DFT-LDA gives AgSn2 (Pnnm) (remark: doubtful: it includes the strain energy of another functional's geometry) a ΔEf of 0.07 eV/atom.
DSH+SOC gives monoclinic HfZrO₄ (HZO) (Pc) (+1% biaxial strain in the (001) plane) a calculated band gap of 6.51 eV.
DFT (PBEsol) predicts that cubic Al₂Ir₆B (Fm3̄m) has a bulk modulus K of 294 GPa.
r2SCAN meta-GGA gives hexagonal GeSn (P6̄m2) a calculated band gap of 0.00 eV.
DFT-LDA predicts that monoclinic VHf₂S₂Se₃Te (Cm) (remark: doubtful: it includes the strain energy of another functional's geometry) has a mixing energy relative to Hf₃S₂Se₃Te and V₃S₂Se₃Te in the Cm structure of 37.91 meV atom⁻¹.
DFT (PBEsol) predicts that tetragonal Ni₂ZrSi₂ (I4/mmm) has a phonon contribution to the basal-plane electrical resistivity at room temperature of 15.41 μΩ cm, a 300 K lattice-scattering resistivity along c of 8.601 μΩ cm, an electron-phonon coupling strength λ of 0.281 and an electron mean free path at room temperature of 8.667 nm.
PBEsol+DMFT predicts that cubic CoTaSi (F4̄3m) has a maximum long-time d-shell magnetic moment in the paramagnetic phase of 0.000 Bohr magnetons and a largest equal-time local magnetic moment of any d shell of 1.367 Bohr magnetons.
r2SCAN meta-GGA predicts that rhombohedral Ta₂Si₃C₄Ge (R3m) (at 6 GPa) has a cell volume per atom of 13.1 Å³/atom.
Stillinger-Weber (force field) predicts that rhombohedral Zn₄SSe₂Te (R3m) has an arithmetic mean of the Voigt and Reuss shear moduli of 36.11 GPa, an E_VRH of 95.32 GPa, an elastic tensor component C11 of 153.4 GPa, an elastic tensor component C12 of 71.65 GPa, an elastic tensor component C13 of 55.56 GPa and an elastic tensor component C33 of 128.1 GPa.
r2SCAN meta-GGA gives hexagonal CuGdO₂ (P6₃/mmc) (-3% biaxial strain in the (0001) plane, other dimensions held) a net spin moment of 1.75 μ_B/atom.
optB88-vdW gives tetragonal AlRhPdTa (I4/mmm) a ΔEf of -0.69 eV/atom.
MS-B86bl predicts that tetragonal PbCdGe₂P₄ (I4̄) has a cell volume per atom of 24.6 Å³/atom.
Measurements on RuB2 (Pmmn) find a volume of 8.97 Å³/atom (diffraction). MS-B86bl predicts that orthorhombic RuB₂ (ruthenium diboride) (Pmmn) has a cell volume per atom of 9.0 Å³/atom.
r2SCAN meta-GGA predicts that A15 SnMo₃ (Pm3̄n) (-2% biaxial strain in the (001) plane) has a cell volume per atom of 16.1 Å³/atom.
PET-MAD-S 1.6 (machine-learned potential) gives La3Pb2Ga (P-3m1) (remark: without LO-TO splitting) a highest optical phonon frequency at Γ of 98 cm^-1.
Measurements on Ta2O5 (phase not stated) at ambient pressure find a band gap of 3.9 eV. DD-r2SCANH predicts that Ta2O5 (Cmmm) (at 6 GPa) has a calculated band gap of 4.46 eV.
In the lab, unstrained FeSi2 (β, Cmce) shows a band gap of 0.85 eV (direct). DFT-LDA predicts that α-iron disilicide (-0.8% biaxial strain in the (001) plane) has a calculated band gap of 0.00 eV.
r2SCAN meta-GGA predicts that orthorhombic AlInMgO₄ (Imma) has a lowest Γ-point phonon frequency excluding acoustic modes (imaginary reported as negative) of 109.2 cm^-1.
DFT (PBEsol) predicts that rhombohedral Ca₂BaSeO₆ (R3̄) has an arithmetic mean of the Voigt and Reuss shear moduli of 44.88 GPa, an E_VRH of 117.4 GPa, an elastic tensor component C11 of 189.0 GPa, an elastic tensor component C12 of 79.80 GPa, an elastic tensor component C13 of 52.39 GPa and an elastic tensor component C33 of 173.5 GPa.
TASK gives tetragonal Mg₅OTe₄ (I4̄m2) (remark: doubtful) a directional harmonic mean hole mass ⟨1/mh*⟩⁻¹ of 0.774 m0.
r2SCAN meta-GGA gives orthorhombic GaYLaSi (Amm2) a cell volume per atom of 25.0 Å³/atom.
HSE06+D3(BJ) predicts that monoclinic NbSeS₄ (C2/c) (remark: doubtful: the cell and its end members may not have kept one structure) has a mixing energy relative to SeS₂ and NbS₂ in the C2 structure of 174.3 meV atom⁻¹.
PET-MAD-S 1.6 (machine-learned potential) predicts that La4Rh4PbSi3 (I4mm) has an arithmetic mean of the Voigt and Reuss shear moduli of 28.42 GPa, an E_VRH of 72.36 GPa, an elastic tensor component C11 of 102.0 GPa, an elastic tensor component C12 of 41.47 GPa, an elastic tensor component C13 of 37.50 GPa and an elastic tensor component C33 of 59.89 GPa.
DFT-LDA gives Ca2Mn3AgGe4 (C222) (remark: doubtful: it includes the strain energy of another functional's geometry) a mixing energy relative to CaAg₂Ge₂ and CaMn₂Ge₂ in the I4/mmm structure of 10.54 meV atom⁻¹.